Formula; Theory; Remark; Highest phonon wavenumber at q = 0 (without LO–TO splitting) [cm^-1]; experiment
xenotime-type LuPO4; DFT-PBEsol; without LO-TO splitting; 1047; highest zone-centre phonon 1069 cm⁻¹ (single crystal, polarized micro-Raman at room temperature)